First-principles data

wurtzite indium(III) phosphide (P6₃mc) by LDA => average volume per atom 24.6 Å³ per atom [lab value: InP (F-43m): volume 25.27 Å³/atom (diffraction)]